DFT results

At the DFT (r2SCAN) level, Pb2Ge7Si3 in P3m1 (remark: without LO-TO splitting) shows a top zone-centre optical mode of 443 1/cm. According to HISS, ZnMoO4 in C2/c (remark: without LO-TO splitting) has a top zone-centre optical mode of 974 1/cm. When ZnMoO4 (P2/c) is measured, the highest zone-centre phonon is 878 cm⁻¹ (powder, FT-Raman). At the PET-OMAD-S (machine-learned potential) level, ZnNbF6 in P312 (under biaxial strain of +0.8% in the (0001) plane) (remark: without LO-TO splitting) shows a top zone-centre optical mode of 596 1/cm. According to MACE-MPA-0 (machine-learned potential), Ge3Si7 in I-4m2 (remark: without LO-TO splitting) has a top zone-centre optical mode of 419 1/cm. In the lab, Ge3Si7 (alloy, Fd-3m) shows a highest zone-centre phonon of 499 cm⁻¹ (film, Raman). At the DFT (r2SCAN) level, GaAlB2N4 in R3m (remark: without LO-TO splitting) shows a top zone-centre optical mode of 1162 1/cm. According to DFT (PBEsol), Cd6S3Se2Te in P-4m2 (remark: without LO-TO splitting) has a top zone-centre optical mode of 268 1/cm. According to DFT (r2SCAN), Ag2MnSnSe4 in I-42m (in the Ag2CdSnSe4 lattice) (remark: without LO-TO splitting) has a top zone-centre optical mode of 214 1/cm. At the DFT (PBEsol) level, SnGeSSe in R3m (remark: doubtful: it relaxed to a cell whose proportions differ from the given one's by over 8%; without LO-TO splitting) shows a top zone-centre optical mode of 205 1/cm. According to hybrid DFT (HSE06), Cs2ZnSnTe4 in I-42m (remark: without LO-TO splitting) has a top zone-centre optical mode of 203 1/cm. At the DFT (r2SCAN) level, ScLa2Y in I-4m2 (remark: without LO-TO splitting) shows a top zone-centre optical mode of 141 1/cm. At the optPBE-vdW level, LiNbO3-type MgTiO3 in R3c (remark: without LO-TO splitting) shows a top zone-centre optical mode of 762 1/cm. In the lab, MgTiO3 (R-3) shows a highest zone-centre phonon of 714 cm⁻¹ (powder, 293 K, Raman spectroscopy). At the DFT-LDA level, CsScS2 in P63/mmc (remark: without LO-TO splitting) shows a top zone-centre optical mode of 363 1/cm. According to DFT (r2SCAN), lead metastannate in Pnma (remark: without LO-TO splitting) has a top zone-centre optical mode of 739 1/cm. According to DFT (PBEsol), Y4CS3 in I4/mmm (remark: without LO-TO splitting) has a top zone-centre optical mode of 449 1/cm. According to PET-OMAD-S (machine-learned potential), Nb2Ge in P-62m (remark: without LO-TO splitting) has a top zone-centre optical mode of 305 1/cm. At the DFT (r2SCAN) level, SrPbSO6 in P312 (remark: without LO-TO splitting) shows a top zone-centre optical mode of 713 1/cm. According to PET-OMAD-S (machine-learned potential), TiPd2 in I4/mmm (+3% uniaxial strain along [100], other dimensions held) (remark: without LO-TO splitting) has a top zone-centre optical mode of 202 1/cm. According to DFT (PBEsol), Ru2Al3 in I4/mmm (remark: without LO-TO splitting) has a top zone-centre optical mode of 408 1/cm. At the MACE-MPA-0 (machine-learned potential) level, MgAgPtZn in F-43m (remark: without LO-TO splitting) shows a top zone-centre optical mode of 244 1/cm. According to rev-vdW-DF2, antimony selenobromide in P63mc (remark: without LO-TO splitting) has a top zone-centre optical mode of 213 1/cm. At the HSE06+D3 level, AlAsGeSe in P3m1 (in the AlAsSiSe lattice) (remark: without LO-TO splitting) shows a top zone-centre optical mode of 432 1/cm. According to DFT (PBEsol), CaYC4 in Cmmm ([001] axis strained uniaxially by +2%) (remark: without LO-TO splitting) has a top zone-centre optical mode of 1775 1/cm. At the SevenNet-0 (machine-learned potential) level, Ti2FeSn3 in Cmmm (remark: not the ground state; without LO-TO splitting) shows a top zone-centre optical mode of 250 1/cm. According to PET-OMat-S (machine-learned potential), PbAl4Sb4S in R3m (remark: without LO-TO splitting) has a top zone-centre optical mode of 399 1/cm.